When tiemannite (mercury(II) selenide) (cell parameters taken from CdSe) is calculated with MACE-MPA-0 (machine-learned potential), the bulk modulus B is 44 GPa. Experiment gives unstrained HgSe (zincblende, F-43m) a bulk modulus of 50 GPa. When Si2CGe (space group R3m) (+0.8% (0001) biaxial strain) is calculated with PBE (remark: doubtful), the strain energy per atom is 0.312 meV/atom. When a 2D slab of ReSSe (cell parameters taken from WSSe) is calculated with PBE, the net magnetization is 0.20 μ_B/atom. When Na4Cr3CoO8 (space group P2/m) is calculated with PBE+U, the atomic volume is 10.4 Å³ per atom. We ran GFN1-xTB (tight binding) on Ge3C2 (space group Cm) (+1.5% (001) biaxial strain) (remark: doubtful: it relaxed to a cell whose proportions differ from the given one's by over 8%) and found that its atomic volume is 14.9 Å³ per atom. We ran PBEsol on MgPb (space group Pmma) (-1% axial strain in the [010] direction) and found that its DOS near E_F (about ±0.2 eV) is 0.425 states/eV per atom and its mean magnitude of the group velocity on the Fermi surface is 11.43 10⁵ m/s. We ran SevenNet-0 (machine-learned potential) on RuCoNi2Si8 (space group Cm) and found that its bulk modulus B is 148 GPa. We ran HSE06@PBE on hexagonal gallium monophosphide and found that its calculated band gap E_g is 2.14 eV. In the lab, GaP (P63mc) shows a band gap of 2.19 eV (nanostructure, film, 10 K, photoluminescence excitation). When Ag2TaAsO6 (space group R-3) is calculated with MACE-MPA-0 (machine-learned potential), the atomic volume is 11.5 Å³ per atom. We ran PBE on AgTlSTe (space group P1) and found that its formation enthalpy is -0.11 eV per atom. We ran r2SCAN on cubic BaTiO3 (space group Pm-3m) (at 4 GPa) and found that its G_VRH is 126.5 GPa, its VRH-averaged elastic modulus E is 312.9 GPa, its elastic stiffness c12 is 124.3 GPa, its elastic stiffness c44 is 137.9 GPa and its Hill-averaged Poisson ratio is 0.237. Experimentally, BaTiO3 (P4mm) at ambient pressure has a shear modulus of 37 GPa (298 K) and a Poisson's ratio of 0.325 (298 K). Experimentally, BaTiO3 (cubic, Pm-3m) at ambient pressure has a Young's modulus of 120 GPa (ceramic, above Tc), a C12 of 140 GPa and a C44 of 119 GPa. When wurtzite beryllium selenide is calculated with PET-MAD-S 1.6 (machine-learned potential), the atomic volume is 17.3 Å³ per atom.